Crystal  Space group  Case  Theory  Theoretical bandgap [eV]  measured
B2 BaTe  -  -  r²SCAN+rVV10  1.11  -
LaCd3P3  P63/mmc, no. 194  -  HSE06  1.13  band gap 0.73 eV (hexagonal ScAl3C3-type, powder, diffuse reflectance)
CsSnF3  Pm-3m  -  HSE06  2.32  -
Si(SO4)2  P-3, no. 147  -  r²SCAN+D4  6.61  -
Sr2SnP2  Pnma, no. 62  -  HSE06  1.19  -
Sr4PtO6  R-3c, no. 167  -  r2SCAN  2.66  -
2H-AgCoO2  -  -  r²SCAN+rVV10  1.09  -
cubic elpasolite Cs2NaYF6  -  -  HSE06  9.30  -
KZnP  P63/mmc, no. 194  start: r²SCAN  GW (G0W0@r²SCAN)  1.99  -
LiVO2(OH)2  Fdd2, no. 43  no spin  r2SCAN  3.62  -
Sc2O3  P-3m1, no. 164  -  HSE06  5.16  Sc2O3 (Ia-3): band gap 6.0 eV (approximate)
CaCoSi  P4/nmm, no. 129  -  r2SCAN  0.00  -
Tl2CdCl4  C2/c, no. 15  -  DD-r²SCANH with spin-orbit coupling  4.97  -
KYTiO4  P-421m, no. 113  -  HSE06  4.10  -
Na4SiO4  C2/c, no. 15  -  HSE06  4.91  -
PbTeI2  P21/m, no. 11  -  r²SCAN+rVV10  0.00  -